Simulation summary

Experiment gives unstrained AlSb (F-43m) a smallest direct gap of 2.22 eV (300 K, optical). GW (G₀W₀@LDA) gives AlSb (aluminium antimonide) (+1.5% biaxial strain parallel to (001)) a calculated smallest direct gap of 1.845 eV.

In experiments on Na2O (Fm-3m), the bulk modulus is 55.6 GPa (synchrotron powder X-ray diffraction in a diamond anvil cell). DFT-PBEsol predicts that antifluorite disodium oxide has a bulk modulus of 49 GPa.

PET-MAD-S 1.6 (machine-learned potential) gives ScAlN2 [P-4m2] a volume of 12.4 Å³/atom.

In experiments on unstrained CdTe (F-43m), the Debye temperature is 160 K (calorimetric, limit T to 0 K). In experiments on unstrained CdTe (zincblende, F-43m), the longitudinal speed of sound is 3.4 km/s (300 K) and the transverse speed of sound is 1.7 km/s (300 K). DFT-PBEsol gives CdTe (cadmium(II) telluride) (-1% biaxial strain parallel to (001)) a longitudinal speed of sound in a polycrystal of 3.232 km/s, a transverse speed of sound in a polycrystal of 1.541 km/s and an elastic Debye temperature of 159.3 K.

DFT-r2SCAN predicts that WTiN [Pmn2_1, orthorhombic] has a longitudinal speed of sound in a polycrystal of 6.539 km/s, a transverse speed of sound in a polycrystal of 3.628 km/s and an elastic Debye temperature of 525.5 K.

PET-OMAD-S (machine-learned potential) gives C15 SrIr2 (remark: without LO-TO splitting) a highest zone-center phonon of 192 cm-1.

Experiment gives ZrAg (P4/nmm) a volume of 19.85 Å³/atom (diffraction). EAM (force field) predicts that γ-CuTi-type ZrAg (remark: doubtful: it relaxed to a cell whose proportions differ from the given one's by over 8%) has a volume of 20.4 Å³/atom.

PET-OMAD-S (machine-learned potential) predicts that HfGeN2 [P-6m2] has an elastic constant C11 of -252.5 GPa, an elastic constant C12 of 661.9 GPa, an elastic constant C13 of 38.87 GPa, an elastic constant C33 of 336.5 GPa and an elastic constant C44 of 43.49 GPa.

DFT-PBEsol predicts that LiBC [P63/mmc] (at 3 GPa) has a volume of 7.4 Å³/atom.

Experiment gives TiO2 (I41/amd) an electron mass of 1 m_e (anatase, approximate). DFT-PBEsol predicts that anatase (titania) has an electron effective mass of 0.56 m_e.

As measured, Pb0.50Sn0.50Te (alloy, NaCl type, Fm-3m) has a Debye temperature of 181.7 K (6.8e+19 carriers per cm³, from elastic constants). PET-OMAD-S (machine-learned potential) gives SnPbTe2 [P4/mmm, tetragonal] a transverse speed of sound in a polycrystal of 1.679 km/s and an elastic Debye temperature of 175.1 K.

PBE0@PBE predicts that Na2MgZnAs2 [P-4m2, tetragonal] has a calculated band gap of 1.85 eV.